Simulation summary

When SrRh2Sn2 in Fmmm, orthorhombic is calculated with r²SCAN, the electronic DOS in a window of about ±0.4 eV centered on the Fermi energy is 0.435 states/eV per atom.
When TaNb2 in P4/mmm, tetragonal is calculated with BEEF-vdW, the electronic DOS in a window of about ±0.4 eV centered on the Fermi energy is 1.438 states/eV per atom.
When TaV2Ru3Co3Pt3 in P-1, triclinic is calculated with LDA, the electronic DOS in a window of about ±0.4 eV centered on the Fermi energy is 0.864 states/eV per atom.
We ran HSE06 on ordered Hf0.5Zr0.5Au2CuZn2 in C2/m, monoclinic and found that its electronic DOS in a window of about ±0.4 eV centered on the Fermi energy is 0.422 states/eV per atom.
We ran HSE06 on AgPdSn in Pmc2_1, orthorhombic (using the AgInSn cell parameters) (remark: doubtful: a control may not isolate what it is meant to, or may not be quite as described) and found that its electronic DOS in a window of about ±0.4 eV centered on the Fermi energy is 0.361 states/eV per atom.
When Ag3AuAl4 in I4mm, tetragonal is calculated with r²SCAN, the electronic DOS in a window of about ±0.4 eV centered on the Fermi energy is 0.236 states/eV per atom and the maximum phonon frequency at Γ (simulation cell) is 308.5 cm⁻¹.
We ran PBEsol on PrScPt2Zn in F222 and found that its electronic DOS in a window of about ±0.4 eV centered on the Fermi energy is 1.776 states/eV per atom, its electron spin polarization in an energy window around E_F is 64.88 % and its maximum atom-resolved spin moment is 2.011 Bohr magnetons.
We ran WC on ordered Ru2NiAl0.5In2.5 in I4/mmm, tetragonal and found that its electronic DOS in a window of about ±0.4 eV centered on the Fermi energy is 0.745 states/eV per atom.
When Hf2NbRh6Zn3 in Immm (-1.5% uniaxial strain along [010]) is calculated with r2SCAN+SOC, the electronic DOS in a window of about ±0.4 eV centered on the Fermi energy is 0.414 states/eV per atom.
When WPtMo2S8 in P-6m2 is calculated with HSE06+D3(BJ), the electronic DOS in a window of about ±0.4 eV centered on the Fermi energy is 0.170 states/eV per atom.
When CaLaZnIn in Imm2, orthorhombic is calculated with HSE12s, the electronic DOS in a window of about ±0.4 eV centered on the Fermi energy is 0.426 states/eV per atom.
We ran LDA on Nb10CrRe in I4/mmm and found that its electronic DOS in a window of about ±0.4 eV centered on the Fermi energy is 1.113 states/eV per atom.
We ran HSE06 on Sc6BiSb3Te2 in C2 and found that its electronic DOS in a window of about ±0.4 eV centered on the Fermi energy is 0.351 states/eV per atom and its formation energy referenced to the Immm phases of Sc3Sb2Te and Sc3Bi2Te is 0.016 meV/atom.
We ran PBEsol on cobalt disilicide (CoSi2) in I4/mcm, tetragonal (using the CoGe2 cell parameters) and found that its electronic DOS in a window of about ±0.4 eV centered on the Fermi energy is 0.431 states/eV per atom and its maximum phonon frequency at Γ (simulation cell) is 328.7 cm⁻¹.
We ran r²SCAN on Pt3S8 in R-3 and found that its electronic DOS in a window of about ±0.4 eV centered on the Fermi energy is 0.451 states/eV per atom and its maximum phonon frequency at Γ (simulation cell) is 485.4 cm⁻¹.
We ran LDA on ZnPt2Si2 in C2/m, monoclinic and found that its electronic DOS in a window of about ±0.4 eV centered on the Fermi energy is 0.272 states/eV per atom.
When In7SnPb in P312, trigonal is calculated with LDA (VWN), the electronic DOS in a window of about ±0.4 eV centered on the Fermi energy is 0.458 states/eV per atom.
When MnCo2Bi in Immm is calculated with r²SCAN, the electronic DOS in a window of about ±0.4 eV centered on the Fermi energy is 0.360 states/eV per atom, the electron spin polarization in an energy window around E_F is 33.67 %, the maximum phonon frequency at Γ (simulation cell) is 221.9 cm⁻¹ and the maximum atom-resolved spin moment is 3.737 Bohr magnetons.
When PtTeSe in P2/m is calculated with rVV10, the electronic DOS in a window of about ±0.4 eV centered on the Fermi energy is 0.379 states/eV per atom and the maximum phonon frequency at Γ (simulation cell) is 189.6 cm⁻¹.
When TaPdRhAl in I4/mmm, tetragonal is calculated with r²SCAN, the electronic DOS in a window of about ±0.4 eV centered on the Fermi energy is 0.406 states/eV per atom, the maximum phonon frequency at Γ (simulation cell) is 354.7 cm⁻¹ and the formation energy referenced to the P4/mmm phases of TaRh2Al and TaPd2Al is -8.199 meV/atom.
When Sr8IrRu3 in Pm-3m, cubic is calculated with OFR2, the electronic DOS in a window of about ±0.4 eV centered on the Fermi energy is 0.945 states/eV per atom.
When Mn3AgN in P-4m2, tetragonal is calculated with r²SCAN, the electronic DOS in a window of about ±0.4 eV centered on the Fermi energy is 0.510 states/eV per atom and the maximum atom-resolved spin moment is 3.541 Bohr magnetons. Measurements on Mn3AgN (Pm-3m) find an ordered moment of 3.1 μB (powder, for Mn, 4.2 K, neutron diffraction).
We ran PBEsol on Ca2La4Pd3Pt3 in I4/mmm and found that its electronic DOS in a window of about ±0.4 eV centered on the Fermi energy is 0.570 states/eV per atom, its arithmetic mean of the Voigt and Reuss shear moduli is 24.74 GPa, its Young's modulus (Voigt–Reuss–Hill average) is 66.85 GPa, its maximum phonon frequency at Γ (simulation cell) is 204.0 cm⁻¹, its formation energy referenced to the P4/mmm phases of CaLa2Pd3 and CaLa2Pt3 is -9.991 meV/atom and its Poisson's ratio ν_H in the Hill approximation is 0.351.
We ran r²SCAN on aluminum diboride (AlB2) in P6/mmm, hexagonal and found that its electronic DOS in a window of about ±0.4 eV centered on the Fermi energy is 0.118 states/eV per atom.
When Au2In5Sn3 in P1 is calculated with TASK (remark: doubtful), the electronic DOS in a window of about ±0.4 eV centered on the Fermi energy is 0.357 states/eV per atom.
When Pb3GeTe8 in P422, tetragonal is calculated with r²SCAN, the electronic DOS in a window of about ±0.4 eV centered on the Fermi energy is 0.140 states/eV per atom and the maximum phonon frequency at Γ (simulation cell) is 173.8 cm⁻¹.
When Rh3Si2 in C2/m, monoclinic is calculated with PBEsol, the electronic DOS in a window of about ±0.4 eV centered on the Fermi energy is 0.249 states/eV per atom and the maximum phonon frequency at Γ (simulation cell) is 435.1 cm⁻¹.
When Hf2ZrSnSe8 in C2/m, monoclinic is calculated with rVV10, the electronic DOS in a window of about ±0.4 eV centered on the Fermi energy is 0.263 states/eV per atom.
We ran HSEsol+SOC on ordered Ta0.5Nb0.5PtPd4 in C2/m, monoclinic (uniaxial strain ∥ [100]: +3%) and found that its electronic DOS in a window of about ±0.4 eV centered on the Fermi energy is 0.421 states/eV per atom.
When K2In2PbSn in P4mm, tetragonal is calculated with r²SCAN (remark: doubtful), the electronic DOS in a window of about ±0.4 eV centered on the Fermi energy is 0.225 states/eV per atom.
We ran PBEsol on AlB2-type hafnium diboride and found that its electronic DOS in a window of about ±0.4 eV centered on the Fermi energy is 0.101 states/eV per atom, its intraband plasma frequency ω_p (isotropic average) is 4.736 eV, its Drude plasma frequency for light polarized in the basal plane is 4.816 eV, its c-axis Drude plasma frequency is 4.572 eV, its ρ_0λ averaged over transport directions is 21.61 10⁻¹⁶ Ω m² and its ρλ perpendicular to the c-axis is 20.90 10⁻¹⁶ Ω m².
We ran PBEsol on ordered In0.5Ga1.5Sb in P-3m1, trigonal and found that its electronic DOS in a window of about ±0.4 eV centered on the Fermi energy is 0.361 states/eV per atom and its maximum phonon frequency at Γ (simulation cell) is 127.8 cm⁻¹.